When Te2SeSO8 [Cm, monoclinic] (-0.5% uniaxial strain parallel to [010]) is calculated with PET-OMat-S (machine-learned potential), the mean atomic volume is 16.3 Å³ per atom.
When SnAsSe2 [P2_1/m, monoclinic] (in the SnSbSe2 lattice) is calculated with GGA-PBEsol, the nearest-neighbor distance averaged over all atoms is 2.548 Å and the average distance from the As site to its 8 nearest neighbors is 3.078 Å.
When Sr4MgSe5 [I4/mmm, tetragonal] (in the Sr4MgS5 lattice) is calculated with HSE, the nearest-neighbor distance averaged over all atoms is 2.851 Å and the average distance from the Se site to its 6 nearest neighbors is 2.957 Å.
We ran LDA on Re3Se2Te4 [P-6m2, hexagonal] (in the W3Se2Te4 lattice) and found that its theoretical bandgap is 0.00 eV.
When high-temperature hexagonal barium monoaluminate ((0001)-plane biaxial strain: +1.2%) is calculated with mBJ, the conduction-band effective mass is 0.51 mₑ.
When LiLaSe2 [R-3m, rhombohedral] is calculated with AM05, the formation energy per atom is -1.76 eV per atom.
When Ir3Co [I4/mmm, tetragonal] (uniaxial ε_[001] = +2%, ε_⊥ = 0) is calculated with GGA-PBEsol, the DOS near E_F (about ±0.2 eV) is 1.224 states/eV per atom, the mean magnitude of the group velocity on the Fermi surface is 4.228 10⁵ m/s, the electron spin polarization in an energy window around E_F is 0.49 %, the maximum site-projected spin moment is 1.108 μ_B, the orbital magnetic moment μ_L of the most magnetic species is 0.010 μ_B and the E(ε) − E(0) is 8.805 meV per atom.
When strontium metatantalate [P-31m, trigonal] ((10-10)-plane biaxial strain: +1.2%) is calculated with GGA-PBEsol (remark: doubtful), the conduction-band effective mass is 1.41 mₑ.
When Ba5Sb2OSe [P4/mmm, tetragonal] is calculated with HSE, the bulk modulus K is 36 GPa.
We ran HSE on Ca3Ga3Si2SbO14 [P321, trigonal] (remark: doubtful) and found that its reciprocal of the direction-averaged inverse hole effective mass is 4.139 mₑ.
When HfZr3Co4 [Pmmm, orthorhombic] is calculated with SCAN, the DOS near E_F (about ±0.2 eV) is 0.490 states/eV per atom, the electron spin polarization in an energy window around E_F is 49.23 % and the maximum site-projected spin moment is 1.423 μ_B.
When V2WCr2 [R-3m] is calculated with HSE, the theoretical bandgap is 0.00 eV.
We ran r2SCAN+rVV10 on P4SO6 [P2_1/c, monoclinic] (under 2 GPa pressure) and found that its reciprocal of the direction-averaged inverse hole effective mass is 0.738 mₑ.
When Pt6ZnSb [P4/mmm, tetragonal] is calculated with r²SCAN, the DOS near E_F (about ±0.2 eV) is 0.514 states/eV per atom.
When Ta11NbCr4 [Pm-3m] (+1% uniaxial strain along [111]) is calculated with r²SCAN, the length of lattice vector a is 6.402 Å, the mass per unit volume is 14.51 g/cm³, the nearest-neighbor distance averaged over all atoms is 2.760 Å, the shortest Nb nearest-neighbour distance is 2.757 Å, the longest Nb bond length in the first coordination shell is 2.787 Å and the strain averaged over the two transverse directions is -0.416 %.
We ran HSEsol on tetragonal strontium nickel tungstate (-2% uniaxial strain parallel to [001]) and found that its maximum site-projected spin moment is 1.723 μ_B. As measured, unstrained Sr2NiWO6 (tetragonal B-site ordered double perovskite, I4/m) has an ordered moment of 1.9 μB (for Ni, 1.5 K, neutron powder diffraction).